Q: What does r2SCAN give for Au substituting for Cr in Cr3Ge [Pm-3n] (1 in 24)?
A: The unit-cell edge length a is 4.580 Å, the ⟨d⟩ from the doped site to its 14 NNs is 2.724 Å and the ΔV_atom/V_atom is 2.229 %.

Task: estimate the r2SCAN result for Pb substituting for Al in Al [I4/mmm] (1 in 36).
Answer: unit-cell edge length a 2.842 Å, c 4.059 Å, ⟨d⟩ from the doped site to its 12 NNs 2.966 Å and ΔV_atom/V_atom 2.969 %

Task: estimate the r2SCAN result for Pb substituting for Sn in ZnSnF6 [R-3] (1 in 4).
Answer: unit-cell edge length a 5.146 Å, c 14.04 Å, ⟨d⟩ from the doped site to its 6 NNs 2.074 Å and ΔV_atom/V_atom 1.036 %

Q: What does HSE06 give for beta-GaNaO₂?
A: The unit-cell edge length a is 5.565 Å, the unit-cell parameter b is 7.138 Å, the c is 5.329 Å, the density is 3.913 g cm⁻³, the average nearest-neighbor distance is 1.955 Å and the minimum atomic pair distance r_min is 1.839 Å.
Experimentally, GaNaO2 (Pna21) has a = 5.498, b = 7.206, c = 5.298 Å (diffraction, on the paper's own axes) and a density of 3.91 g/cm³ (β-NaFeO2 type).

Q: What does r2SCAN give for Cd substituting for Cu in stannite Cu2HgSnSe4 [I-42m] (1 in 8)?
A: The unit-cell edge length a is 5.931 Å, the c is 11.55 Å, the ⟨d⟩ from the doped site to its 4 NNs is 2.653 Å and the ΔV_atom/V_atom is 2.918 %.

Task: estimate the r2SCAN result for PdAgF4 [P21/c].
Answer: unit-cell edge length a 5.858 Å, unit-cell parameter b 5.219 Å, c 5.844 Å, density 5.598 g cm⁻³, average nearest-neighbor distance 2.042 Å and conventional unit-cell parameter β 105.4 deg

Task: estimate the r2SCAN result for intermetallic Zr₄AuIn₃ [P4/mmm].
Answer: unit-cell edge length a 3.134 Å and c 17.33 Å

Task: estimate the r2SCAN result for the molybdenum telluride Mo₃Te₄ [R3̄].
Answer: unit-cell edge length a 10.39 Å and c 11.90 Å
Experiment gives it a = 10.179, c = 11.674 Å (trigonal Chevrel phase, hexagonal setting, diffraction).

Task: estimate the HSE06 result for W substituting for Ge in chalcopyrite ZnGeAs2 [I-42d] (1 in 10).
Answer: unit-cell edge length a 5.701 Å, c 11.25 Å, ⟨d⟩ from the doped site to its 4 NNs 2.451 Å and ΔV_atom/V_atom 0.347 %

Q: What does r2SCAN give for ordered Zr₀.₄Ti₀.₆N [Immm]?
A: The unit-cell edge length a is 3.104 Å, the unit-cell parameter b is 4.407 Å and the c is 15.51 Å.

Task: estimate the r2SCAN result for intermetallic Nb₁₄WMn [P4/mmm].
Answer: unit-cell edge length a 6.505 Å and c 6.556 Å

Task: estimate the r2SCAN result for a substitutional P impurity at the Se site in indium selenide In₃Se [R3̄m] (1 out of 7).
Answer: unit-cell edge length a 3.987 Å, c 23.03 Å, ⟨d⟩ from the doped site to its 6 NNs 2.751 Å and ΔV_atom/V_atom -1.303 %

Task: estimate the r2SCAN result for Zr2Ti3C5 [Immm].
Answer: unit-cell edge length a 3.173 Å, unit-cell parameter b 4.513 Å, c 15.87 Å, density 5.644 g cm⁻³, average nearest-neighbor distance 2.208 Å and minimum atomic pair distance r_min 2.174 Å

Q: What does r2SCAN give for a substitutional Pb impurity at the Cu site in wurtz-stannite Cu₂MgSiSe₄ (1 out of 8)?
A: The unit-cell edge length a is 7.892 Å, the unit-cell parameter b is 6.943 Å, the c is 6.656 Å, the ⟨d⟩ from the doped site to its 4 NNs is 2.928 Å and the ΔV_atom/V_atom is 3.776 %.

Q: What does r2SCAN give for intermetallic Sc₂Zn₂Sn [P4/mbm]?
A: The unit-cell edge length a is 6.802 Å, the c is 4.212 Å, the density is 5.784 g cm⁻³, the average nearest-neighbor distance is 2.659 Å and the minimum atomic pair distance r_min is 2.403 Å.

Task: estimate the r2SCAN result for a substitutional In impurity at the Sn site in ordered Pb₃SnS₃.₅Se₀.₅ [Pmmm] (1 out of 4).
Answer: unit-cell edge length a 4.207 Å, unit-cell parameter b 8.423 Å, c 11.93 Å, ⟨d⟩ from the doped site to its 6 NNs 2.908 Å and ΔV_atom/V_atom -0.251 %